First-principles data

r2SCAN meta-GGA predicts that monoclinic Na2Li2ZrO4 in C2/m, #12 has a ΔHf of -2.56 eV/atom.
HSE06 hybrid DFT predicts that the (010) surface of SrTiO3 in P21/m (5.8 Å film) has a calculated minimum vertical band gap of 5.038 eV. In the lab, bulk SrTiO3 (perovskite, Pm-3m) shows a smallest direct gap of 3.75 eV (ellipsometry).
MACE-MPA-0 (machine-learned potential) predicts that Ta2MoSi2 in P4/mbm has a ΔHf of -0.51 eV/atom.
HSE06 hybrid DFT gives a neutral C-on-B antisite in RbBC4N4 in I41/a (40-atom cell) a calculated widest DOS gap near the Fermi level EF of 5.482 eV, a calculated E_LUMO − E_HOMO of 1.416 eV, a total spin moment per cell of 1 μ_B and a maximum spin magnetic moment on a single atom of 0.072 μ_B.
PET-OMat-S (machine-learned potential) predicts that InAl4P5 in I-4 (remark: without LO-TO splitting) has a highest-frequency Γ mode without LO–TO splitting of 426 cm-1.
SevenNet-0 (machine-learned potential) gives the (110) surface of ZrPt8 in I4/mmm (11.9 Å film) a surface energy γ of 1.31 J/m².
HSE06 hybrid DFT predicts that monoclinic Ti7BiGa4N4 in Cm, #8 (close dopant pair) has a D(E) averaged from about 0.4 eV below to about 0.4 eV above EF of 0.333 states/eV per atom.
GGA-PBEsol predicts that a (10-11) film of Y4Rh2Au (thickness ≈ 12 Å, indices referred to the ordered cell, Er substituted for the outermost Y) has a D(E) averaged from about 0.2 eV below to about 0.2 eV above EF of 1.413 states/eV per atom, a spin polarization near EF of -46.32 % and a maximum spin magnetic moment on a single atom of 2.409 μ_B.
r²SCAN+rVV10 gives the (11-20) rhombohedral BaSrCuGe surface in R3m, #160 (slab thickness = 10.8 Å) a D(E) averaged from about 0.2 eV below to about 0.2 eV above EF of 0.567 states/eV per atom.
GGA-PBEsol gives tetragonal HfZrAuAg in P4mm, #99 a θD^el of 275.6 K.
GGA-PBEsol gives trigonal MnFeCoNi in P3m1, #156 a second-order elastic constant C12 of 199.8 GPa, a second-order elastic constant C13 of 140.9 GPa, a second-order elastic constant C33 of 485.5 GPa, a second-order elastic constant C44 of 116.8 GPa, a maximum spin magnetic moment on a single atom of 1.363 μ_B and a polycrystalline Poisson's ratio ν (Hill average) of 0.284. Experimentally, MnFeCoNi (Fm-3m) has a Poisson's ratio of 0.22 (polycrystal).
GGA-PBEsol predicts that the neutral Sr vacancy in tetragonal SrCuGa6 in P4/mmm, #123 (supercell of 32 atoms) has a D(E) averaged from about 0.4 eV below to about 0.4 eV above EF of 0.256 states/eV per atom.